[evGW0@r2SCAN] MgZnO2 (space group R3m, #160): calculated minimum direct band gap = 4.078 eV [observed: MgZnO2 (alloy, P63mc): band gap = 4.5 eV (film)]
[PET-MAD-S 1.6 (machine-learned potential)] alpha-ZnCl2: volume = 26 A^3/atom [observed: ZnCl2 (P21/c): volume = 25.33 Å³/atom (diffraction)]
[DFT (PBEsol)] ZrTi2Al2 (space group P4/mbm, #127): lowest Γ-point phonon frequency excluding acoustic modes (imaginary reported as negative) = 95.62 1/cm
[r2SCAN+D3(BJ)] CaGa4 (space group I4/mmm, #139), lattice parameters set to BaGa4 values: calculated bandgap = 0.0 eV